Computed values

crystal  symmetry  case  method  result  measured
trigonal K3NaCr2O8  -  -2% uniaxial strain parallel to [0001]  PBE  lowest optical phonon at the zone centre (negative if imaginary) 29.37 cm⁻¹; mean electronic relative permittivity 2.741; long-wavelength refractive index (mean over directions) 1.656; birefringence (extraordinary less ordinary index) 0.016  unstrained K3NaCr2O8 (hexagonal, P-3m1): refractive index = 1.7361 (at 589 nm, along c)
Zr4Ir7Co  C2/m  -  RPBE  density of states within about 0.4 eV of the Fermi level 0.997 states/eV per atom  -
tungsten trioxide (WO3)  P4/nmm  -  PBEsol  volume 13.9 Å³/atom  volume = 13.83 Å³/atom (diffraction)
Li2BiNbO6  R3  -  PBE  hole mass (harmonic mean over directions) 2.129 m_e  -
wurtzite gallium phosphide  P6_3mc  -1.6% uniaxial strain parallel to [0001]  PBEsol  energy relative to the unstrained cell 3.023 meV/atom; uniaxial stress, positive in tension -2.913 GPa  -
CaAgGe  P-62m  ε_biax = +1.5% in the (0001) plane, all other strains zero  r2SCAN  mean distance to the nearest neighbour 2.887 Å; shortest distance from Ag to its first shell of neighbours 2.791 Å; longest distance from Ag to its first shell of neighbours 3.472 Å  -
SnGeSi2O8  Immm  -  rSCAN  formation energy -2.32 eV/atom  -
titanium nitride (TiN)  -  -2% uniaxial strain parallel to [001]  PBE+D3(BJ)-ATM  volume 9.2 Å³/atom  unstrained TiN (Fm-3m): volume = 9.49 Å³/atom (diffraction)